First-principles data

Zr₄CN₃ (Cmmm), +2% [001] uniaxial strain, lateral dimensions fixed
functional: PBEsol
density of electronic states g(E) within roughly 0.2 eV on either side of the Fermi level: 0.297 states/eV per atom

Sr2FeI6 (Fm-3m)
functional: MACE-MPA-0 (machine-learned potential)
cell volume per atom: 38 Å3/atom

L10 FeNi (P4/mmm), under biaxial strain of +1% in the (110) plane
functional: PBEsol
cell volume per atom: 11 Å3/atom
experimental value: unstrained FeNi (P4/mmm): volume = 11.49 Å³/atom (diffraction)

Nowotny–Juza lithium zinc nitride
functional: CHGNet 0.3.0 (machine-learned potential)
cell volume per atom: 10 Å3/atom
experimental value: volume = 9.67 Å³/atom (diffraction)

Ir₃Ta (Pm3̄m), keeping the HfIr₃ lattice
functional: PET-OMat-S (machine-learned potential)
lowest zone-centre optic mode frequency (negative when imaginary): 107.1 cm⁻¹

BiHgAgS₃ (Cc)
functional: PBEsol
computed lowest direct band-gap energy E_dir: 1.204 eV

MoSnS₂Se₂ (Cm)
functional: LDA
formation energy per atom: -0.4 eV per atom

Cd3ZnPbSeTe4 (C222)
functional: PET-OMat-S (machine-learned potential)
lowest zone-centre optic mode frequency (negative when imaginary): 18.29 cm⁻¹

ZrPI (P3m1)
functional: PET-MAD-S 1.6+D3(BJ) (machine-learned potential)
remark: without LO-TO splitting
highest Γ-point phonon frequency: 306 cm⁻¹

Sr2AlTaO6 (P4/mmm), +1.5% biaxial strain in the (110) plane
functional: r²SCAN
cell volume per atom: 12 Å3/atom

AlGa₃InP₅ (Imm2)
functional: PBE
cell volume per atom: 22 Å3/atom

TaSe2, sheet
functional: PBEsol
density of electronic states g(E) within roughly 0.2 eV on either side of the Fermi level: 0.797 states/eV per atom